DFT results

Within PET-OMAD-S (machine-learned potential), Si3Ge7 [R3m] is found to have a compression modulus of 71 GPa.

Within r2SCAN+D3(BJ), rhombohedral La2Te2S [R-3m, rhombohedral] is found to have a mean atomic volume of 35.5 Å3/atom.

Within r2SCAN+SOC, tetragonal Mo2Ge [P4/nmm, tetragonal] is found to have a formation energy of 0.04 eV per atom.

trigonal TiAs2O6H2 [P-3, trigonal] was studied in rVV10 (remark: without LO-TO splitting), where its highest phonon wavenumber at q = 0 (without LO–TO splitting) equals 2164 cm^-1.

orthorhombic SrIBr [Pnma, orthorhombic] was studied in optB88-vdW (remark: doubtful: it includes the strain energy of another functional's geometry), where its formation energy equals -2.36 eV per atom.

Within r²SCAN, TaIr3 [P63/mmc] (on the lattice of TaNi3) is found to have a N(E) within ~0.2 eV of E_F of 0.247 states/eV per atom.

cubic PtRu3 [Pm-3m, cubic] (lattice fixed to that of PtCu3) was studied in AM05+SOC, where its N(E) within ~0.2 eV of E_F equals 0.835 states/eV per atom and its average band velocity magnitude at E_F equals 6.936 10⁵ m/s.

Within HSE, tetragonal CdGa2S4 [P-42m, tetragonal] is found to have a calculated band gap of 2.89 eV. As measured, CdGa2S4 (I-4) has a band gap of 3.44 eV.